Simulation summary

| crystal | symmetry | system | functional | remark | result | experiment |
|---|---|---|---|---|---|---|
| Ag₂CuAu₉ | C2/m, No. 12 | - | r2SCAN meta-GGA | - | density of states within about 0.4 eV of the Fermi level 0.260 states/eV per atom | - |
| Ag2Te3 | Fdd2 | +3.6% shear strain between [001] and [100] | DFT (PBEsol) | - | density of states within about 0.2 eV of the Fermi level 0.128 states/eV per atom; energy relative to the unstrained cell 1.930 meV/atom; shear stress 0.585 GPa | - |
| Rh₃Mg₂In | P4/mmm, No. 123 | lattice fixed to that of Rh₃Zn₂In | SevenNet-0 (machine-learned potential) | - | elastic constant C44 78.19 GPa; Poisson's ratio (Hill average) 0.380; longitudinal speed of sound in a polycrystal 5.471 km/s; transverse speed of sound in a polycrystal 2.405 km/s; elastic Debye temperature 328.1 K | - |
| Ti | Fm-3m | - | DFT-LDA | - | bulk modulus 123 GPa | Ti (P63/mmc): bulk modulus = 105 GPa |
| In₂Al₂PSb₃ | P4̄m2, No. 115 | - | r2SCAN meta-GGA | - | volume 30 Å³/atom | - |
| Cu₂CdS₄ | I4₁/a, No. 88 | - | SevenNet-l3i5 (machine-learned potential) | doubtful: it relaxed to a cell whose proportions differ from the given one's by over 8% | lowest optical phonon at the zone centre (negative if imaginary) -79.38 cm⁻¹ | - |
| PbLaAlS4 | P21/m | - | r2SCAN meta-GGA | - | mean distance from the Pb site to its 8 nearest neighbours 3.173 Å | - |
| AgC₄N₃ | Ima2, No. 46 | - | B1WC | - | calculated smallest direct gap 4.681 eV; median energy of the optical transitions 8.246 eV | - |
| RuO₄ | C2/c, No. 15 | ε_biax = +1% in the (001) plane | BEEF-vdW | - | calculated smallest direct gap 2.534 eV | - |
| ordered Cs₀.₅Li₀.₅O | C2/c, No. 15 | - | r2SCAN meta-GGA | - | density 3.584 g/cm³; mean distance to the nearest neighbour 1.989 Å; lattice constant a 7.177 Å; lattice constant b 8.567 Å; lattice constant c 5.984 Å; β of the conventional cell 120.1 ° | - |
| 2H-SrNiO₃ | - | at 3 GPa | rev-vdW-DF2 | - | volume 12 Å³/atom | - |
| Zn₂NF | I4₁/amd, No. 141 | - | HSE06 hybrid DFT | - | calculated smallest direct gap 1.834 eV | - |
| HfVPt₂Se₈ | P2/m, No. 10 | spin-unpolarized | r²SCAN+D3(BJ) | - | lattice constant a 6.196 Å; lattice constant b 3.657 Å; lattice constant c 11.80 Å; density 7.774 g/cm³; mean distance to the nearest neighbour 2.525 Å | - |
| PdS₂Br₆ | P1̄, No. 2 | lattice fixed to that of PdSe₂Br₆ | r²SCAN+D3(BJ) | - | shear modulus (Hill average) 3.89 GPa; Young's modulus (Hill average) 9.99 GPa; Poisson's ratio (Hill average) 0.284 | - |
| rock salt CdTe | Fm3̄m, No. 225 | ε_biax = +0.75% in the (110) plane | SCAN | - | volume 28 Å³/atom | unstrained CdTe (F-43m): volume = 34.01 Å³/atom (diffraction) |
| Rh₂Pt₅ | C2/m, No. 12 | uniaxial [100] strain of +1% | LDA (VWN) | - | density of states within about 0.2 eV of the Fermi level 1.870 states/eV per atom | - |